DFT results

According to GGA-PBEsol, Zr2Ni [I4/mcm] (at 1.5 GPa) has a ρλ along the c-axis of 12.59 10⁻¹⁶ Ω m².

According to HSE06@PBE, C [Fd-3m] has a calculated band gap of 5.28 eV. Measurements on it find a band gap of 5.5 eV (diamond).

At the GGA-PBEsol level, TiW2 [I4/mmm] shows a volume per atom of 15.6 Å³/atom.

According to GW (G0W0 from PBE), zinc-blende CdS [F-43m] has a calculated band gap of 1.93 eV. As measured, it has a band gap of 2.5 eV (β, zincblende).

At the GGA-PBEsol level, Li2PtGa [F-43m] shows a mass per unit volume of 8.612 g cm⁻³, an average nearest-neighbour interatomic distance of 2.594 Å, an a-axis length of 5.990 Å and an average of the 8 shortest interatomic distances from the Pt site of 2.594 Å. Measurements on it find a = 6.069 Å (diffraction).

At the r²SCAN+D4 level, ordered In0.5Al0.5P0.5As0.5 [Pmm2] (-0.5% biaxial strain in the (001) plane) shows a volume per atom of 23.8 Å³/atom.

At the GGA-PBEsol level, O3-NaScO2 (+2% biaxial strain in the (0001) plane, other dimensions held) shows an energy relative to the unstrained structure of 9.198 meV atom⁻¹ and a ⟨σ_∥⟩ (tension positive) of 6.407 GPa.

At the PBE0@PBE level, brucite (MgH2O2) (+2.4% shear strain between [11-20] and [1-100]) shows a calculated direct gap E_g,dir of 7.238 eV.

According to PET-OMAD-S (machine-learned potential), Ga2AlP2Sb [I-4m2] has a VRH shear modulus G of 35.61 GPa, an isotropic Young's modulus in the Voigt–Reuss–Hill (VRH) scheme of 90.88 GPa, a C11 of 121.2 GPa, a C12 of 30.96 GPa, a C13 of 51.38 GPa and a C33 of 99.30 GPa.

At the LDA level, calcite-type GaBO3 shows a volume per atom of 8.4 Å³/atom. Experiment gives it a volume of 8.53 Å³/atom (100 K, diffraction).

According to GGA-PBEsol, hcp Cd [P63/mmc] (+1.5% biaxial strain in the (10-10) plane, other dimensions held) has a Fermi-surface average of v_F of 12.96 10⁵ m/s, a direction-averaged ω_p of 7.943 eV, a (ρλ)_avg over directions of 11.75 10⁻¹⁶ Ω m² and a ⟨σ_∥⟩ (tension positive) of 1.917 GPa.

At the SevenNet-0 (machine-learned potential) level, MoCo2Al [P4/mmm] shows a frequency of the lowest Γ-point optical mode (negative values denote imaginary frequencies) of 64.02 1/cm.

According to HSE06@PBE, K2Te [Fm-3m] has a calculated band gap of 2.96 eV.

According to GGA-PBEsol, villiaumite (NaF) has a volume per atom of 12.5 Å³/atom. Measurements on NaF (Fm-3m) find a volume of 12.44 Å³/atom (303 K, diffraction).

At the r²SCAN level, BaAlGeH [P3m1] (+2% biaxial strain in the (0001) plane) shows an electron effective mass of 0.41 m_0.

According to MACE-MPA-0 (machine-learned potential), Si has a ΔE relative to the 2H diamond structure of 2.88 meV atom⁻¹.